Calculated properties

At the SevenNet-l3i5 (machine-learned potential) level, HfZrTi2O8 (Pmmm) shows a V/N of 11.9 A^3/atom.
At the PBE level, CdZn2Se3 (Imm2) shows an a-axis length of 4.147 Å, a b of 12.48 Å, a unit cell dimension c of 5.911 Å, a crystallographic density Dx of 5.210 g/cm³, an average nearest-neighbor distance ⟨dNN⟩ of 2.514 Å and a smallest interatomic separation of 2.483 Å.
At the MACE-MPA-0 (machine-learned potential) level, substitutional lanthanum on the zirconium site (site 2 of 2) in CaCeZr2O7 (No. 74) (substituted fraction x = 1/8) shows a substitution energy E_sub of 1.31 eV.
At the PBE level, a neutral silicon-site vacancy (site 3 of 3) in Si3Ge3N8 (No. 6) (28 atoms per supercell) (remark: doubtful) shows a maximum site-projected spin moment of 0.572 Bohr magnetons.
At the PBEsol level, the (11-20) surface of CoPd (P-6m2) (6.6 Å film) shows a magnetic moment of 1.10 μ_B/atom.
According to PBEsol, ScTaO4 (I41md) has an average electron effective mass of 0.89 m₀.
According to PBE, PtNiGeSi (No. 11) has a V/N of 14.6 A^3/atom.
According to PBEsol, CdZn4Se5(11-20) surface (No. 160) (8.1 Å thick layer) has an E_vac − E_CBM of 3.98 eV.
At the PBE+D3(BJ) level, cubic gallium(III) antimonide(110) surface (11.0 Å thick layer) shows a VBM depth below vacuum of 4.50 eV. In the lab, the (110) surface of GaSb (F-43m) shows an ionisation energy of 4.79 eV (single crystal, (110) face, 1x1 surface).
At the PW91 level, BaSi6 (No. 63) shows a calculated VBM–CBM gap of 0.00 eV.
At the PBEsol+D3(BJ) level, Cu3Al(100) surface (No. 59) (6.4 Å thick layer) shows a DOS near EF (about ±0.2 eV) of 0.419 states/eV per atom.
At the BLYP level, Cu substituting for Ru in C15 LaRu2 (Fd-3m) (1 in 16) (remark: doubtful: it includes the strain energy of another functional's geometry) shows a substitution energy E_sub of -0.42 eV.
According to HSE06@PBE, Pb3SSeTe(11-20) surface (No. 156) (6.4 Å thick layer) has a calculated VBM–CBM gap of 0.79 eV.
According to HSE06@PBE, a neutral oxygen interstitial in Zn2GaAl3O8 (No. 166) (28 atoms per supercell) has a calculated largest gap near EF of 5.004 eV and a calculated highest occupied to lowest unoccupied eigenvalue gap of 5.004 eV.
According to PET-OMAD-S (machine-learned potential), Bi4ZnCdS8 (No. 82) has an E_form of -0.43 eV per atom.
According to rSCAN, a neutral cobalt-site vacancy in Co3NiSi8 (No. 221) (24-atom supercell, referenced to the pure elements) (remark: doubtful: it includes the strain energy of another functional's geometry) has a formation enthalpy of 2.95 eV.
At the PBEsol level, TaNb3CN3 (Pmm2) shows an E_form of -1.10 eV per atom.
According to r2SCAN, Ba2ZrTiO6 (No. 225) has a calculated VBM–CBM gap of 2.82 eV. When Ba2ZrTiO6 (alloy, Pm-3m) is measured, the band gap is 3.3 eV (diffuse reflectance).
According to GFN1-xTB (tight binding), WMo3S3Se5 (No. 156) has a calculated largest gap near EF of 0.672 eV and a calculated highest occupied to lowest unoccupied eigenvalue gap of 0.672 eV.
According to PBEsol, substitutional hafnium on the tungsten site (site 1 of 2) in W3MoSi8 (No. 10) (substituted fraction x = 1/6) has an a-axis length of 4.558 Å, a b of 4.552 Å, a unit cell dimension c of 7.882 Å, an avg. dopant–NN distance (10 neighbors) of 2.657 Å and a relative change in mean atomic volume of 2.012 %.
According to PBEsol, a neutral germanium antisite on the tellurium site (next to 3 Ge and 3 Sn) in Sn2GeSeTe2 (No. 156) (24 atoms per supercell) has an average nearest-neighbor outward relaxation at the defect site of -0.237 Å and a displacement d_max of the most displaced host atom of 0.338 Å.
According to PBEsol, TaNbW2Si8 (No. 35) has a V/N of 13.9 A^3/atom.
At the PBE+D3(BJ) level, a freestanding sheet of In2SeS (No. 186) (3-layer-thick film) (remark: doubtful) shows a VBM depth below vacuum of 5.99 eV.
According to PET-OMAD-S (machine-learned potential), Cd3SSeTe (Imm2) (remark: without LO-TO splitting) has a highest Γ-point phonon frequency of 247 cm-1.
At the SevenNet-l3i5 (machine-learned potential) level, substitutional lead on the gallium site (site 3 of 3) in Ga3Al4P7 (No. 160) (substituted fraction x = 1/9) shows a substitution energy E_sub of 1.51 eV.
According to HSE06@PBE, a sheet of YLuCl6 (C2) (2 layers) has an E_vac − E_CBM of 2.76 eV.
According to LDA, wurtzite gallium(III) nitride(10-10) surface (No. 186) (5.6 Å thick layer) (remark: doubtful: it includes the strain energy of another functional's geometry) has a γ_surf of 1.86 J m⁻².
According to PBEsol, layered perovskite KLaTiO4(100) surface (5.7 Å thick layer) has a calculated smallest valence-to-conduction band gap at the same k-point of 2.579 eV. Experiment gives bulk KLaTiO4 (P4/nmm) a band gap of 4.09 eV (powder).
At the PBEsol level, CaMgS2(11-20) surface (No. 166) (3.8 Å thick layer) shows an average nearest-neighbor distance ⟨dNN⟩ of 2.459 Å, a geometric slab thickness excluding atomic radii of 2.062 Å and a smallest interatomic separation of 2.397 Å.
At the LDA level, SnGeSi (No. 156) shows a calculated highest occupied to lowest unoccupied eigenvalue gap of 0.000 eV.
At the PBEsol level, substitutional antimony on the tin site in kesterite-type copper zinc tin sulfide (substituted fraction x = 1/4) shows a substitution energy E_sub of 1.24 eV.
According to PBEsol, MnP-type palladium monogermanide has a V/N of 15.8 A^3/atom. Experiment gives PdGe (Pnma) a volume of 15.75 Å³/atom (diffraction).